DFT results

When Ga2O3 (space group R-3) is calculated with r2SCAN+D3(BJ), the volume per atom is 10.1 A^3/atom. Experiment gives Ga2O3 (C2/m) a volume of 10.44 Å³/atom (273 K, diffraction).
When IrPt3 (space group Cmmm) is calculated with r2SCAN+SOC, the volume per atom is 15.0 A^3/atom.